Computed values

Na2TaNbO6 (R3, No. 146), ε_biax = -3% in the (0001) plane by HSE06@PBE => theoretical smallest direct gap 4.820 eV
ZrTiSi2 (Pmm2, No. 25) by DFT-PBE => lowest optical phonon at the zone centre (negative if imaginary) 49.35 cm⁻¹
WTa3SSe7 (P3m1, No. 156) by LDA (VWN) => theoretical band gap 0.00 eV
NbN (Fm-3m, No. 225), using the ZrN cell parameters by DFT-PBEsol => density of states within about 0.2 eV of the Fermi level 0.534 states/eV per atom, shear modulus (Hill average) 98.18 GPa, Young's modulus (Hill average) 251.4 GPa, elastic constant C11 395.2 GPa, elastic constant C12 88.59 GPa, elastic constant C44 72.28 GPa [experiment: unstrained NbN (Fm-3m): shear modulus = 165 GPa (Voigt average of elastic constants measured by neutron scattering), Young's modulus = 400 GPa (sound velocity), C11 = 608 GPa (295 K, neutron scattering), C12 = 134 GPa (295 K, neutron scattering), C44 = 117 GPa (295 K, neutron scattering)]
In5AlP4As2 (Cm), +3% biaxial strain in the (001) plane by PBE+D3(BJ) (remark: doubtful: the gap is so narrow that the bands may be inverted) => mean electron effective mass 0.04 electron masses
B2NP (R3m, No. 160) by DFT (LDA) => lowest optical phonon at the zone centre (negative if imaginary) 300.4 cm⁻¹
SnGeSe2 (Pmc21), -1.5% biaxial strain in the (001) plane by rev-vdW-DF2 => hole mass (harmonic mean over directions) 0.303 m_e, energy relative to the unstrained cell 3.380 meV/atom, mean in-plane stress, positive in tension -1.401 GPa
Cu4O3 (I41/amd) by DFT (LDA) => volume 11.4 Å³ per atom [experiment: volume = 12.09 Å³/atom (diffraction)]
GaAl3O6 (R3, No. 146), ε_biax = -1.5% in the (0001) plane by DFT-PBEsol => theoretical band gap 5.39 eV [experiment: GaAl3O6 (alloy, R-3c): band gap = 7.88 eV (film, XPS energy-loss onset)]
SiGeF8 (C2/m) by PET-MAD-S 1.6+D3(BJ) (machine-learned potential) => volume 10.8 Å³ per atom
BaTeSe (Fmmm, No. 69) by GLLB-SC => hole mass (harmonic mean over directions) 0.475 m_e
Ga2B3N3P2 (Cm, No. 8), P = 5 GPa by DFT-PBEsol => mean electron effective mass 0.40 electron masses
wurtzite CuCl, uniaxial strain ∥ [1-100]: -1% by DFT-PBE => volume 20.1 Å³ per atom [experiment: unstrained CuCl (P63mc): volume = 21.25 Å³/atom (diffraction)]
GdGa (Cmcm), -0.5% biaxial strain in the (001) plane by DFT-PBEsol => longest distance from Gd to its first shell of neighbours 3.147 Å, strain normal to the (001) plane 0.377 %
GeBiInS4 (R3m, No. 160) by DFT (LDA) => theoretical band gap 0.26 eV
GaSbI (P-3m1, No. 164) by PBE+D3(BJ) => lattice constant a 4.236 Å, lattice constant c 11.17 Å, density 6.092 g/cm³, mean distance to the nearest neighbour 2.922 Å